First-principles data

ZnRhF6 in R-3 by r2SCAN → volume 12 Å³ per atom
Sr2Ni3PdSn4 in P-4m2, #115 by r2SCAN → volume 21 Å³ per atom
C18H15BrF3NO in P1 by r2SCAN+rVV10 → volume 10 Å³ per atom [expt.: volume = 10.73 Å³/atom (233 K, diffraction)]
HfRhPdPt in Pmmm, #47 by r2SCAN → volume 16 Å³ per atom
Cs3Ag2PuCl9 in P-3m1, #164 by r2SCAN+U → volume 31 Å³ per atom
Y3Sc4 in Immm, #71 by r2SCAN → volume 29 Å³ per atom
ordered YSn0.5Si0.5 in P21/m, #11 by r2SCAN → volume 25 Å³ per atom
ordered SnSe0.5S0.5 in R-3m, #166 by r2SCAN+rVV10 → volume 25 Å³ per atom
Cr3PdP4 in Pm, #6 by r2SCAN → volume 14 Å³ per atom
MgPd2Zn2 in C2/m, #12 by r2SCAN → volume 15 Å³ per atom
GdCrS3 in Pnma by r2SCAN → volume 18 Å³ per atom
YMn2S4 in P-1, #2 by r2SCAN → volume 22 Å³ per atom
Hg3SbBr3 in Pm, #6 by r2SCAN+rVV10 → volume 34 Å³ per atom
SrCeO2I in Cmcm, #63 by r2SCAN+U → volume 24 Å³ per atom
Tl2HfBr5Cl in I4mm by r2SCAN+rVV10 → volume 31 Å³ per atom
Ba2Sn3Sb6 in Pnma, #62 by r2SCAN+rVV10 → volume 34 Å³ per atom